At the AFQMC on the volume (against r2SCAN+rVV10) level, cubic K₃TeF [Pm-3m] shows an auxiliary-field quantum Monte Carlo correction to the volume of 0.2 %. At the r2SCAN level, hexagonal GdCu₅ shows a largest site-resolved magnetic moment of 7.09 μB, a Js of 0.99 T, an abs((N_↑ − N_↓)/(N_↑ + N_↓)) at EF of 18 % and a magnetic energy difference ΔE = E_other − EFM (lowest-energy other order) of 3 meV per magnetic atom. According to r2SCAN, hexagonal niobium aluminum carbide (Nb₃AlC₂) [P6₃/mmc] has a volumetric mass density of 6.79 g/cm3, a formation energy ΔEcp relative to the most competing phases of -1 meV per atom, a cohesive energy of 6.99 eV per atom and a DOS(EF) of 0.24 per eV per atom. In experiments on PdSeS (alloy, Pbca), the band gap is 0.65 eV. According to r2SCAN, orthorhombic PdSeS [Pca2₁] has a calculated min. direct gap of 1.06 eV.